Crystal, Symmetry, System, experiment, Method, Remark, Result
β-GaSe, P63/mmc, "Ir substituting for Ga, 1 in 16", -, r2SCAN+D3(BJ)-ATM, doubtful: it includes the strain energy of another functional's geometry, substitutional energy 2.71 eV
Ga₂AlN₃, #20, -, "Ga2AlN3 (alloy, P63mc): band gap 4.09 eV (film, photoluminescence peak)", r2SCAN+D3(BJ)-ATM+SOC, -, calculated E_g 3.00 eV
NbVMo₂, #225, "(110)-oriented surface, d_slab = 8.8 Å", -, HISS+SOC, -, work function 4.65 eV
ScZr₄N₅, -, "slab cut parallel to the (110) plane, ≈10-Å-thick layer, film plane {210} in the underlying cubic frame", -, r2SCAN, -, calculated E_g 0.00 eV
SnGe₈C, #160, "(112̄0)-oriented surface, d_slab = 3.9 Å", -, HSE06, doubtful, EA 4.32 eV
BaW₃Se₃, #176, -, -, TPSS, doubtful, N(E) within ~0.4 eV of E_F 0.359 states/eV per atom
Ag₆TeO₈, #148, "neutral O vacancy (next to 1 O), 30-atom host supercell, chemical potentials taken from the elemental phases", -, PBEsol, -, energy of formation 0.15 eV
Ta₃W, #123, -, -, HSE06, -, K_0 228 GPa